{"formula": "NiSi", "sg": "Pmmn", "case": "on the lattice of NiAl", "xc": "r2SCAN", "resistivity at 300 K [μΩ cm]": 15, "experiment": "unstrained NiSi (Pnma): resistivity = 20.2 μΩ cm (293 K)"}
{"formula": "Al2AgAu2Mg", "sg": "P-3m1, trigonal", "xc": "PBEsol", "resistivity at 300 K [μΩ cm]": 8}
{"formula": "InAuGeO4", "sg": "I-4, tetragonal", "xc": "PBEsol", "remark": "doubtful", "lattice constant c [Å]": 6.396}
{"formula": "LuHOSe", "sg": "P21/m, monoclinic", "xc": "MACE-MPA-0 (machine-learned potential)", "remark": "without LO-TO splitting", "highest zone-center phonon [cm-1]": 3237}
{"formula": "monoclinic Cu2SiS3", "sg": "Cc", "case": "+3.6% uniaxial strain along [001]", "xc": "PBE0", "computed band gap [eV]": 2.9, "experiment": "unstrained Cu2SiS3 (Cc): band gap = 2.56 eV (powder)"}
{"formula": "ZnBeS2", "sg": "P3m1, trigonal", "xc": "WC", "formation energy [eV/atom]": -0.9}
{"formula": "GaV2C MAX phase", "case": "under biaxial strain of +1.5% in the (0001) plane", "xc": "SevenNet-0 (machine-learned potential)", "energy relative to the unstrained cell [meV/atom]": 3.420, "mean in-plane stress, positive in tension [GPa]": 2.976}
{"formula": "Sn2Mg4BaSi", "sg": "P4/mmm, tetragonal", "xc": "HSE06", "lowest optical phonon at the zone centre (negative if imaginary) [cm⁻¹]": 54.64}